- Ni3Pd3FeMn (P-4m2): r²SCAN net magnetization 1.3 μB/atom
- Sr2SnTiO6 (I4/m), -1.5% biaxial strain in the (100) plane, other dimensions held: rigid-ion Morse (force field) (remark: doubtful) strain energy Es 7.266 meV/atom, mean biaxial stress (tension positive) -6.314 GPa
- MgGeAs2 (Pna21): PBEsol hole effective mass (harmonic mean over directions) 0.172 m0
- Ga3CuSm (I-4m2): r²SCAN net magnetization 1.2 μB/atom
- BiZr (P6_3/mmc): LDA DOS within ~0.2 eV of EF 0.458 states/eV per atom
- Ga3InO6 (R3), uniaxial [0001] strain of +1.2%: PBE atomic volume 11 Å^3/atom
- AlGaNa2O4 (C2/m): PBEsol θD^el 687.0 K
- Sn2CuNi (P-6m2): PBE lowest zone-centre optic mode frequency (negative when imaginary) 71.64 cm⁻¹
- CaZrO3 (Cm): GLLB-SC (remark: doubtful) hole effective mass (harmonic mean over directions) 3.628 m0
- MgCd4Se2Te3 (I-4m2): PET-MAD-S 1.6 (machine-learned potential) Hill-averaged shear modulus GH 13.77 GPa, Young's modulus (Voigt–Reuss–Hill average) 37.17 GPa, second-order elastic constant C11 63.01 GPa, second-order elastic constant C12 25.07 GPa, second-order elastic constant C13 36.16 GPa, second-order elastic constant C33 49.79 GPa
- rocksalt niobium(IV) carbide: r²SCAN+SOC atomic volume 11 Å^3/atom [measured: volume = 11.16 Å³/atom (diffraction)]
- V2NdSrO5 (P4/mmm): r²SCAN+rVV10 (remark: doubtful) net magnetization 0.7 μB/atom
- HfZr4NbN6 (Cm), +3% biaxial strain in the (001) plane, other dimensions held: PBEsol DOS within ~0.4 eV of EF 0.372 states/eV per atom, strain energy Es 40.58 meV/atom, mean biaxial stress (tension positive) 17.64 GPa
- Sn2In4Au3 (P-3m1), uniaxial [0001] strain of +0.75%: PET-OMat-S (machine-learned potential) atomic volume 25 Å^3/atom
- ZrSiO4 (P-4m2): PBEsol (remark: doubtful: it includes the strain energy of another functional's geometry) E_f -2.7 eV atom⁻¹ [measured: ZrSiO4 (zircon, I41/amd): formation enthalpy = -2023.8 kJ/mol (298 K)]
- Al2Ti4CN (P-3m1), at p = 10 GPa: PBEsol DOS at the Fermi level 0.457 states/eV per atom
- ZnSn2F6 (Immm): HSE06@PBE calculated band gap 4.1 eV
- GeSi7 (R3): PET-MAD-S 1.6 (machine-learned potential) atomic volume 19 Å^3/atom
- CrLu2CaO6 (R-3): revPBE net magnetization 0.2 μB/atom
- B2 ZnTi: r²SCAN atomic volume 15 Å^3/atom
- Zr2LaNaO6 (Pmma), ordered, space group Pmma, 67% unlike pairs: PBEsol hole effective mass (harmonic mean over directions) 1.772 m0, maximum zone-centre phonon frequency ω_max of the modelled cell 784.2 cm⁻¹, energy relative to the Imm2 ordering -11.35 meV/atom
- MoW3Te8 (P-6m2), +3% isotropic strain within the (0001) plane: rev-vdW-DF2 atomic volume 27 Å^3/atom
- In3PSb2 (P3m1): r²SCAN unit-cell parameter a 4.484 Å, cell parameter along the c axis 11.01 Å, ρ 5.362 g/cc, mean NN distance 2.696 Å
- Zr4C3N (R-3m), -2.25% isotropic strain within the (0001) plane: PET-OMAD-S (machine-learned potential) atomic volume 12 Å^3/atom
- mercurous sulphate (Hg2SO4) (P2/c), -1% isotropic strain within the (001) plane: rev-vdW-DF2 hole effective mass (harmonic mean over directions) 0.499 m0, strain energy Es 0.767 meV/atom, mean biaxial stress (tension positive) -0.538 GPa
- sodium magnesium fluoride (NaMgF3) (Cmcm), unrelaxed symmetry: Cmcm: PBEsol calculated band gap 6.7 eV
- Zn4SeTe3 (I-42m): PBEsol hole effective mass (harmonic mean over directions) 0.191 m0
- MgZnGe4O10 (Amm2): HSE03 calculated band gap 3.1 eV
- TiHfY2O7 (Cm): PBE unit-cell parameter a 6.821 Å, b 9.519 Å, cell parameter along the c axis 5.448 Å, ρ 4.932 g/cc, mean NN distance 1.956 Å, conventional-cell β 100.7 degrees
- SnSiO4 (F-43m): PBE calculated minimum direct band gap 3.016 eV
- CoFeMn (Fmm2): PBE E_f 0.0 eV atom⁻¹
- vanadia (V2O5) (I4/mmm), using the Ta2O5 cell parameters: PBE DOS within ~0.2 eV of EF 0.406 states/eV per atom